Simulation summary

We ran Boltzmann equation in r2SCAN on triclinic Zr3SnO8 (No. 1) (temperature: 300) and found that its mean lattice thermal conductivity in r2SCAN at 300 K is 6.77 W/(m K), its lattice thermal conductivity in its worst direction at 300 K by the Boltzmann equation in r2SCAN is 6.11 W/(m K), its ratio of the best direction's lattice thermal conductivity to the worst's at 300 K by the Boltzmann equation in r2SCAN is 1.24, its mean width of the phonons, as a share of their frequency, at 300 K by the Boltzmann equation in r2SCAN is 1.81 % and its share of the lattice thermal conductivity that is tunnelling between modes at 300 K by the Boltzmann equation in r2SCAN is 6.14 %. We ran DFT (r2SCAN) on hexagonal Ca4Au5Ge3 (No. 187) and found that its ratio of the second-greatest to the greatest of the three principal plasma energies is 0.47, its share of sunlight that a flat surface absorbs is 39 %, its transmittance of daylight through a film 10 nm thick is 30 %, its plasmonic quality −ε1/ε2 at 633 nm is 0.00, its reflectance at 633 nm is 47 % and its contrast of the reflectance between polarisations at 633 nm is 24 points. Experimentally, LuGaO3 (phase not stated) has a density of 8.8 g/cm³. We ran r2SCAN+rVV10 on LuGaO3 (P63cm) and found that its density is 8.31 g/cm³, its energy above competing phases is 13 meV/atom and its cohesive energy is 6.29 eV/atom. When the (401) surface of LiTi3O6 (Cm) is calculated with DFT (r2SCAN), the surface energy is 0.98 J/m². We ran DFT (r2SCAN) on the D019 YAl3(20-21) surface and found that its work function is 4.05 eV. When stannite CuZn2InS4 (I-42m) is calculated with strained cells' stresses (r2SCAN), the longitudinal modulus, as AMSET was given it is 118 GPa. We ran DFT (r2SCAN) on tetragonal LiCd2GaS4 (No. 121) and found that its calculated least direct gap is 2.50 eV. We ran DFT (r2SCAN) on G-phase Hf6Ni16Ge7 and found that its density is 11.01 g/cm³, its energy above competing phases is -29 meV/atom, its cohesive energy is 5.42 eV/atom and its states at Fermi level is 0.52 per eV per atom. We ran r2SCAN+U on CsMgVF6 (Imma) and found that its formation energy is -3.46 eV per atom. When the orthorhombic MnFeGa(001) surface (No. 62) is calculated with DFT (r2SCAN), the work function is 4.17 eV. Measurements on Li2CN2 (I4/mmm) find a volume of 11.78 Å³/atom (diffraction). We ran hybrid DFT (HSE06) on Li2CN2 (I4/mmm) and found that its volume is 11.7 Å³ per atom. When rhombohedral Dy6NpO12 (No. 148) is calculated with DFT (r2SCAN), the volume is 13.9 Å³ per atom.